When unstrained TaB2 (P6/mmm) is measured, the volume is 8.90 Å³/atom (diffraction). PBEsol predicts that AlB2-type TaB2 (space group P6/mmm) (-1% biaxial strain in the (11-20) plane) has a volume of 8.9 Å³/atom. r2SCAN predicts that the W-Ni compound WNi (space group #221) has a volume of 13.2 Å³/atom. PET-OMat-S (machine-learned potential) gives aluminum gallium phosphide (AlGaP2) (space group #115) a volume of 20.9 Å³/atom. PET-OMAD-S (machine-learned potential) gives yttrium platinum arsenide (YPtAs) (space group #216) a volume of 21.3 Å³/atom.